silver aluminum selenide (space group P3m1) was studied in B3PW91, where its theoretical bandgap equals 2.1 eV. Experimentally, AgAlSe2 (I-42d) has a band gap of 2.55 eV.

Within hybrid DFT (HSE06), In4BAs2PSb2 (space group Cm) is found to have a theoretical bandgap of 0.4 eV.

Pb2Cd2SeS3 (space group C2) was studied in HISS, where its theoretical bandgap equals 1.2 eV.

Within hybrid DFT (HSE06), CuMgZnAlS4 (space group I-4) is found to have a theoretical bandgap of 3.3 eV.